At the r2SCAN meta-GGA level, LaCaLi5Te2 in P4/nmm, tetragonal (spin polarisation off) shows an average volume per atom of 28 Å3/atom. According to r2SCAN meta-GGA, Ba2Si3O12Te2 in P213, cubic has an average volume per atom of 15 Å3/atom. Measurements on MnTiO3 (R-3) find a volume of 10.89 Å³/atom (diffraction). According to r2SCAN+U, manganese metatitanate-II has an average volume per atom of 11 Å3/atom. According to r2SCAN meta-GGA, SnZn2SiN4 in Pc, monoclinic has an average volume per atom of 12 Å3/atom. According to r2SCAN+rVV10, RbGaSb4 in Pnma has an average volume per atom of 34 Å3/atom. According to rev-vdW-DF2, WMoSe4 in P-6m2 has an average volume per atom of 21 Å3/atom. According to r2SCAN meta-GGA, Bi3Y2Te in P4mm, tetragonal has an average volume per atom of 30 Å3/atom. According to r2SCAN meta-GGA, Ru2Ta4C in Fd-3m, cubic has an average volume per atom of 15 Å3/atom. At the vdW-DF-cx level, LaCa2N2 in P-3m1, trigonal shows an average volume per atom of 22 Å3/atom. According to r2SCAN+rVV10, chalcopyrite magnesium silicon nitride has an average volume per atom of 11 Å3/atom. According to HSE06 hybrid DFT, Ga4Cu4Si7P12Se4 in P1, triclinic has an average volume per atom of 19 Å3/atom. According to r2SCAN meta-GGA, Pd5ErAs in P4/mmm, tetragonal has an average volume per atom of 17 Å3/atom. At the r2SCAN+rVV10 level, ZrScSbTe in Pmma, orthorhombic shows an average volume per atom of 25 Å3/atom. According to r2SCAN+rVV10, Au2PdTe6 in P-31m, trigonal has an average volume per atom of 25 Å3/atom. According to optB86b-vdW, Al3GaZn2 in P-3m1, trigonal has an average volume per atom of 16 Å3/atom. According to optB86b-vdW, Ba13O12 in Immm, orthorhombic has an average volume per atom of 22 Å3/atom. At the r2SCAN+rVV10 level, Sn3Te2Se in P3m1 shows an average volume per atom of 30 Å3/atom. At the r2SCAN meta-GGA level, K7CaScC6N12 in R3m, rhombohedral shows an average volume per atom of 16 Å3/atom. At the r2SCAN+U level, NaCoO2 (sodium cobalt oxide) in Pna21, orthorhombic shows an average volume per atom of 13 Å3/atom. At the r2SCAN+rVV10 level, InSbSe3 in C2/m, monoclinic shows an average volume per atom of 27 Å3/atom. According to r2SCAN+U, Cu14BaO8 in Pban, orthorhombic has an average volume per atom of 14 Å3/atom. According to r2SCAN+rVV10, InRb2CsAs2 in Ibam, orthorhombic has an average volume per atom of 38 Å3/atom. At the r2SCAN+rVV10 level, NaBa2InTe3 in R3m shows an average volume per atom of 39 Å3/atom. At the r2SCAN meta-GGA level, Tc2TiTe in Fm-3m, cubic shows an average volume per atom of 16 Å3/atom. According to r2SCAN meta-GGA, AlHgCsSe3 in C2/c, monoclinic has an average volume per atom of 34 Å3/atom. At the r2SCAN meta-GGA level, Bi2FeScO6 in P21 shows an average volume per atom of 13 Å3/atom. According to DFT (PBEsol), Ni2YCaH6 in Fm-3m, cubic has an average volume per atom of 8 Å3/atom. According to HSEsol, AlScN2 in Pna21, orthorhombic has an average volume per atom of 12 Å3/atom. At the r2SCAN meta-GGA level, V3Ta3C in P4/mmm, tetragonal shows an average volume per atom of 14 Å3/atom. At the r2SCAN meta-GGA level, Ga3Zn in P42/mnm, tetragonal shows an average volume per atom of 19 Å3/atom. Experiment gives CdTe (F-43m) a volume of 34.01 Å³/atom (diffraction). At the r2SCAN+rVV10 level, rock-salt cadmium(II) telluride shows an average volume per atom of 28 Å3/atom. At the r2SCANh level, MgAl2SiN4 in I-42m shows an average volume per atom of 10 Å3/atom.